compound; space group; case; theory; volume [Å³ per atom]; experiment
Zr3C2; P63/mmc; external pressure of 2 GPa; PBEsol; 15.2; -
B4 MgO; -; -; PBE; 12.2; MgO (Fm-3m): volume = 9.44 Å³/atom (diffraction)
KBH8O7; P-1; -; PBE+D3(BJ); 9.4; -
CsAuSe; Cmcm; -; r²SCAN; 36.9; volume = 35.34 Å³/atom (diffraction)
Mn2GaAl2Si; P4mm; -; PET-OMat-S (machine-learned potential); 14.5; -
TiO2; Fd-3m; -; rigid-ion Morse (force field); 23.3; TiO2 (P42/mnm): volume = 10.40 Å³/atom (diffraction)
α-Al; -; external pressure of 16 GPa; PET-MAD-S 1.6 (machine-learned potential); 13.9; Al (Fm-3m) at ambient pressure: volume = 16.41 Å³/atom (diffraction)
Mo4SSe7; P3m1; -; MACE-MPA-0+D3(BJ) (machine-learned potential); 20.0; -
CrFeO3; R32; +2.25% isotropic strain within the (11-20) plane; PBE; 10.2; -
Ag2S; Pn-3m; -; PET-OMAD-S (machine-learned potential); 25.3; Ag2S (P21/c): volume = 17.97 Å³/atom (diffraction)
ordered In0.75Ga0.25Se; P3m1; -1% isotropic strain within the (0001) plane; PET-OMAD-S+D3(BJ) (machine-learned potential); 25.9; -
MgCd2CoO4; Cm; -; PBEsol; 13.7; -
WNb3S7Se; P3m1; -; GFN1-xTB (tight binding); 16.6; -
Ti4ZnPbC2; P-6m2; -; PBE; 14.8; -
VS; P-6m2; -; r²SCAN; 13.1; VS (P63/mmc): volume = 14.21 Å³/atom (diffraction)
AuCdSn2; P-6m2; +2.4% axial strain in the [11-20] direction; SevenNet-l3i5 (machine-learned potential); 25.7; -
InSc3O6; Cm; +1.2% isotropic strain within the (010) plane; PBE; 12.8; -
CoPt3GeSi3; Pm; -; PBEsol; 14.4; -
GaBP2; P3m1; +2% biaxial strain in the (0001) plane; LDA; 15.8; -
Dy8MnAl3; P63mc; -; PBE; 25.8; -
wurtzite LiBr; P63mc; -; PBEsol; 24.5; LiBr (Fm-3m): volume = 20.81 Å³/atom (diffraction)
TiCuSn; P63mc; -; PBEsol; 16.4; -
ordered Hf0.25Zr0.25Ti0.5O2; C222; -1% axial strain in the [010] direction; PBEsol; 12.6; -
In5GaP5Sb; P3m1; -; r²SCAN; 26.3; -
MgAlCH; P4/mmm; +0.75% axial strain in the [110] direction; PBEsol; 9.9; -
ordered MoS1.5Te0.5; P-3m1; P3m1-type order, 5% pairs of dissimilar atoms; PBE+D3(BJ); 18.9; -
ScMg2Se3F; P-6m2; +1.5% isotropic strain within the (0001) plane; CHGNet 0.3.0 (machine-learned potential); 19.2; -
Hf3SnO8; P-43m; -; PBEsol; 10.9; -
ZrSi; Cmmm; -; vdW-DF-cx; 17.8; ZrSi (Cmcm): volume = 17.49 Å³/atom (diffraction)
ordered Sc0.625In0.25Ga0.125N; Cm; -0.75% axial strain in the [100] direction; PET-OMAD-S+D3(BJ) (machine-learned potential); 11.0; -
Mg3GeZn2O6; P3m1; -; MACE-MPA-0 (machine-learned potential); 12.9; -
CuInSe2; Pmn21; -; PBEsol; 25.0; CuInSe2 (I-42d): volume = 24.24 Å³/atom (diffraction)